DFT results

Measurements on VP (P63/mmc) find a volume of 13.62 Å³/atom (diffraction). PET-MAD-S 1.6 (machine-learned potential) gives VP (P6$_3$/mmc) (from an initial WZ structure) an average volume per atom of 16.5 Å^3/atom.
DFT-PBEsol predicts that MgSnP2 (I-42d) has an average volume per atom of 24.8 Å^3/atom.
hybrid DFT (HSE06) predicts that Ca2CoNiN2 (Pmmm) has an average volume per atom of 14.5 Å^3/atom.
MACE-MPA-0 (machine-learned potential) gives MoFe$_3$Si$_2$ (P4/mmm) (-0.8% uniaxial deformation along [001]) an average volume per atom of 11.0 Å^3/atom.
Measurements on unstrained InP (F-43m) find a volume of 25.41 Å³/atom (diffraction). M06-SX gives rock salt InP (-2.25% uniaxial deformation along [111]) an average volume per atom of 20.2 Å^3/atom.
DFT (LDA) gives In$_2$Ga$_2$PAs$_3$ (P3m1) an average volume per atom of 24.1 Å^3/atom.
r2SCAN+SOC predicts that AlPS$_2$Se$_2$ (P1) has an average volume per atom of 24.9 Å^3/atom.
HSE06+D3(BJ) gives BiSb$_3$Se$_4$Te$_2$ (Pm) an average volume per atom of 27.4 Å^3/atom.